First-principles data

Experiment gives unstrained SnSb (Fm-3m) a volume of 28.79 Å³/atom (diffraction). PBE+D3(BJ) predicts that tetragonal SnSb (P4/mmm) (-0.75% strain applied along the [110] axis) has a volume of 28.2 Å³ per atom.

r2SCAN meta-GGA predicts that LaAuAl3 (I4mm) (remark: without LO-TO splitting) has a highest zone-center phonon frequency of 343 cm⁻¹.